Task: estimate the r²SCAN result for Rb2LaV2O7 (P-1).
Answer: theoretical Eg sampled on the k-grid (possibly larger than the full-zone gap, set to 0 when less than 0.1 eV) 0.20 eV

Task: estimate the r²SCAN result for AgAl (Pm) (+1.5% (001) biaxial strain).
Answer: average volume per atom 16.7 Å3/atom
In the lab, unstrained AgAl (R-3m) shows a volume of 17.18 Å³/atom (diffraction).

Q: What does r²SCAN+rVV10 give for ZrTi5N6 (C2/m)?
A: The D(E) averaged from about 0.4 eV below to about 0.4 eV above EF is 0.395 states/eV per atom.

Task: estimate the GGA-PBE result for calcium carbonate (CaCO3) (Ama2) (ε_biax = +2% in the (001) plane, all other strains zero) (remark: doubtful).
Answer: hole effective mass mh* harmonically averaged over directions 3.075 m_0